- monoclinic CuMnO2: Boltzmann equation in r2SCAN+U (remark: without scattering by spins) ratio of maximum to minimum directional lattice thermal conductivity at 300 K from the Boltzmann transport equation with r2SCAN+U 2.99, lowest directional κL at 300 K (r2SCAN+U, phonon BTE) 10.43 W/(m·K), orientation-averaged phonon thermal conductivity at T = 300 K from r²SCAN+U Boltzmann transport calculations 23.55 W/(m·K), average lattice thermal conductivity at 300 K for a grain size of 20 nm (r2SCAN+U) 7.48 W/(m·K)
- BaMn2O(PO4)2 (C2): Boltzmann equation in r2SCAN+U (remark: without scattering by spins) ratio of maximum to minimum directional lattice thermal conductivity at 300 K from the Boltzmann transport equation with r2SCAN+U 3.65, lowest directional κL at 300 K (r2SCAN+U, phonon BTE) 1.14 W/(m·K), mean phonon thermal conductivity κph at 300 K calculated using r2SCAN with a Hubbard U correction 2.67 W/(m·K)
- double perovskite Ba2MnWO6 (Fm-3m): Boltzmann equation in r2SCAN+U (remark: without scattering by spins) ratio of maximum to minimum directional lattice thermal conductivity at 300 K from the Boltzmann transport equation with r2SCAN+U 1.00, lowest directional κL at 300 K (r2SCAN+U, phonon BTE) 4.31 W/(m·K), mean phonon thermal conductivity κph at 300 K calculated using r2SCAN with a Hubbard U correction 4.31 W/(m·K)
- CaNi2F6 (P-31m): Boltzmann equation in r2SCAN+U (remark: without scattering by spins) ratio of maximum to minimum directional lattice thermal conductivity at 300 K from the Boltzmann transport equation with r2SCAN+U 1.54, lowest directional κL at 300 K (r2SCAN+U, phonon BTE) 5.74 W/(m·K), orientation-averaged phonon thermal conductivity at T = 300 K from r²SCAN+U Boltzmann transport calculations 7.80 W/(m·K)
- Mn2VO5 (C2/c): Boltzmann equation in r2SCAN+U (remark: without scattering by spins) ratio of maximum to minimum directional lattice thermal conductivity at 300 K from the Boltzmann transport equation with r2SCAN+U 1.84, lowest directional κL at 300 K (r²SCAN+U) 2.60 W/(m·K), orientation-averaged phonon thermal conductivity at T = 300 K from r²SCAN+U Boltzmann transport calculations 3.57 W/(m·K)
- NiGeO3 (R-3): Boltzmann equation in r2SCAN+U (remark: without scattering by spins) ratio of maximum to minimum directional lattice thermal conductivity at 300 K from the Boltzmann transport equation with r2SCAN+U 1.13, lowest directional κL at 300 K (r2SCAN+U, phonon BTE) 16.64 W/(m·K), mean phonon thermal conductivity κph at 300 K calculated using r2SCAN with a Hubbard U correction 18.1 W/(m·K)
- Mg2VO3 (P-3m1): Boltzmann equation in r2SCAN+U (remark: without scattering by spins) ratio of maximum to minimum directional lattice thermal conductivity at 300 K from the Boltzmann transport equation with r2SCAN+U 1.36, lowest directional κL at 300 K (r2SCAN+U, phonon BTE) 24.99 W/(m·K), orientation-averaged phonon thermal conductivity at T = 300 K from r²SCAN+U Boltzmann transport calculations 31.06 W/(m·K)
- ZnMnTi2O6 (R3): Boltzmann equation in r2SCAN+U (remark: without scattering by spins) ratio of maximum to minimum directional lattice thermal conductivity at 300 K from the Boltzmann transport equation with r2SCAN+U 1.23, lowest directional κL at 300 K (r2SCAN+U, phonon BTE) 5.16 W/(m·K), mean phonon thermal conductivity κph at 300 K calculated using r2SCAN with a Hubbard U correction 5.93 W/(m·K)
- GaCr(BO3)2 (R-3): Boltzmann equation in r2SCAN+U (remark: without scattering by spins) ratio of maximum to minimum directional lattice thermal conductivity at 300 K from the Boltzmann transport equation with r2SCAN+U 1.12, lowest directional κL at 300 K (r2SCAN+U, phonon BTE) 22.14 W/(m·K), mean phonon thermal conductivity κph at 300 K calculated using r2SCAN with a Hubbard U correction 23.84 W/(m·K)
- Fe2Al2Sb2O9 (Pbam): Boltzmann equation in r2SCAN+U (remark: without scattering by spins) ratio of maximum to minimum directional lattice thermal conductivity at 300 K from the Boltzmann transport equation with r2SCAN+U 1.40, lowest directional κL at 300 K (r2SCAN+U, phonon BTE) 8.33 W/(m·K), orientation-averaged phonon thermal conductivity at T = 300 K from r²SCAN+U Boltzmann transport calculations 9.66 W/(m·K)
- ZnCrTi(PO4)3 (R3c): Boltzmann equation in r2SCAN+U (remark: without scattering by spins) ratio of maximum to minimum directional lattice thermal conductivity at 300 K from the Boltzmann transport equation with r2SCAN+U 1.13, lowest directional κL at 300 K (r2SCAN+U, phonon BTE) 1.97 W/(m·K), mean phonon thermal conductivity κph at 300 K calculated using r2SCAN with a Hubbard U correction 2.14 W/(m·K)
- BiFe(BO3)2 (R-3): Boltzmann equation in r2SCAN+U (remark: without scattering by spins) ratio of maximum to minimum directional lattice thermal conductivity at 300 K from the Boltzmann transport equation with r2SCAN+U 1.17, lowest directional κL at 300 K (r2SCAN+U, phonon BTE) 4.37 W/(m·K), mean phonon thermal conductivity κph at 300 K calculated using r2SCAN with a Hubbard U correction 4.88 W/(m·K)
- Ba2NiWO6 (Fm-3m): Boltzmann equation in r2SCAN+U (remark: without scattering by spins) ratio of maximum to minimum directional lattice thermal conductivity at 300 K from the Boltzmann transport equation with r2SCAN+U 1.00, lowest directional κL at 300 K (r²SCAN+U) 6.22 W/(m·K), orientation-averaged phonon thermal conductivity at T = 300 K from r²SCAN+U Boltzmann transport calculations 6.22 W/(m·K)
- BaTbCuO2(BO3) (P4bm): Boltzmann equation in r2SCAN+U (remark: without scattering by spins) ratio of maximum to minimum directional lattice thermal conductivity at 300 K from the Boltzmann transport equation with r2SCAN+U 2.32, lowest directional κL at 300 K (r2SCAN+U, phonon BTE) 1.86 W/(m·K), mean phonon thermal conductivity κph at 300 K calculated using r2SCAN with a Hubbard U correction 3.51 W/(m·K)
- Na2Cu5Si4O14 (P-1): Boltzmann equation in r2SCAN+U (remark: without scattering by spins) ratio of maximum to minimum directional lattice thermal conductivity at 300 K from the Boltzmann transport equation with r2SCAN+U 3.89, lowest directional κL at 300 K (r2SCAN+U, phonon BTE) 1.87 W/(m·K), orientation-averaged phonon thermal conductivity at T = 300 K from r²SCAN+U Boltzmann transport calculations 5.27 W/(m·K), average lattice thermal conductivity at 300 K for a grain size of 50 nm (r2SCAN+U) 3.0 W/(m·K)
- bunsenite (NiO): Boltzmann equation in r2SCAN+U (remark: without scattering by spins) ratio of maximum to minimum directional lattice thermal conductivity at 300 K from the Boltzmann transport equation with r2SCAN+U 1.00, lowest directional κL at 300 K (r2SCAN+U, phonon BTE) 41.94 W/(m·K), mean phonon thermal conductivity κph at 300 K calculated using r2SCAN with a Hubbard U correction 41.94 W/(m·K); vs measured: thermal conductivity 30 W/(m K) (300 K)
- ordered Ba0.5Ca0.5CuO2 (P4/mmm): Boltzmann equation in r2SCAN+U (remark: without scattering by spins) ratio of maximum to minimum directional lattice thermal conductivity at 300 K from the Boltzmann transport equation with r2SCAN+U 2.53, lowest directional κL at 300 K (r2SCAN+U, phonon BTE) 3.00 W/(m·K), orientation-averaged phonon thermal conductivity at T = 300 K from r²SCAN+U Boltzmann transport calculations 6.07 W/(m·K), average lattice thermal conductivity at 300 K for a grain size of 50 nm (r2SCAN+U) 4.2 W/(m·K)
- spinel Cu2GeO4: Boltzmann equation in r2SCAN+U (remark: without scattering by spins) ratio of maximum to minimum directional lattice thermal conductivity at 300 K from the Boltzmann transport equation with r2SCAN+U 3.94, lowest directional κL at 300 K (r2SCAN+U, phonon BTE) 6.47 W/(m·K), mean phonon thermal conductivity κph at 300 K calculated using r2SCAN with a Hubbard U correction 19.16 W/(m·K)
- Cu2MoO5 (C2/m): Boltzmann equation in r2SCAN+U (remark: without scattering by spins) ratio of maximum to minimum directional lattice thermal conductivity at 300 K from the Boltzmann transport equation with r2SCAN+U 2.86, lowest directional κL at 300 K (r2SCAN+U, phonon BTE) 1.17 W/(m·K), mean phonon thermal conductivity κph at 300 K calculated using r2SCAN with a Hubbard U correction 1.99 W/(m·K)
- Ni2FeSbO6 (R3): Boltzmann equation in r2SCAN+U (remark: without scattering by spins) ratio of maximum to minimum directional lattice thermal conductivity at 300 K from the Boltzmann transport equation with r2SCAN+U 1.03, lowest directional κL at 300 K (r2SCAN+U, phonon BTE) 13.71 W/(m·K), orientation-averaged phonon thermal conductivity at T = 300 K from r²SCAN+U Boltzmann transport calculations 13.86 W/(m·K), average lattice thermal conductivity at 300 K for a grain size of 20 nm (r2SCAN+U) 4.18 W/(m·K)
- SnV3O8 (P1): Boltzmann equation in r2SCAN+U (remark: without scattering by spins) ratio of maximum to minimum directional lattice thermal conductivity at 300 K from the Boltzmann transport equation with r2SCAN+U 1.40, lowest directional κL at 300 K (r2SCAN+U, phonon BTE) 8.06 W/(m·K), mean phonon thermal conductivity κph at 300 K calculated using r2SCAN with a Hubbard U correction 10.2 W/(m·K)
- Ca2TaMoO6 (P2_1/m): Boltzmann equation in r2SCAN+U (remark: without scattering by spins) ratio of maximum to minimum directional lattice thermal conductivity at 300 K from the Boltzmann transport equation with r2SCAN+U 1.07, lowest directional κL at 300 K (r2SCAN+U, phonon BTE) 5.21 W/(m·K), mean phonon thermal conductivity κph at 300 K calculated using r2SCAN with a Hubbard U correction 5.36 W/(m·K)
- double perovskite Ba2MnMoO6: Boltzmann equation in r2SCAN+U (remark: without scattering by spins) ratio of maximum to minimum directional lattice thermal conductivity at 300 K from the Boltzmann transport equation with r2SCAN+U 1.00, lowest directional κL at 300 K (r2SCAN+U, phonon BTE) 3.61 W/(m·K), mean phonon thermal conductivity κph at 300 K calculated using r2SCAN with a Hubbard U correction 3.61 W/(m·K)
- V2SiO4 (Fd-3m): Boltzmann equation in r2SCAN+U (remark: without scattering by spins) ratio of maximum to minimum directional lattice thermal conductivity at 300 K from the Boltzmann transport equation with r2SCAN+U 1.00, lowest directional κL at 300 K (r2SCAN+U, phonon BTE) 39.59 W/(m·K), orientation-averaged phonon thermal conductivity at T = 300 K from r²SCAN+U Boltzmann transport calculations 39.59 W/(m·K), average lattice thermal conductivity at 300 K for a grain size of 20 nm (r2SCAN+U) 9.72 W/(m·K)